formula, system, expt., theory, average volume per atom [Å³/atom]
hexagonal Na₂CO₃, -0.5% biaxial strain in the (0001) plane, "unstrained Na2CO3 (C2/m): volume = 11.56 Å³/atom (295 K, diffraction)", LDA, 11.4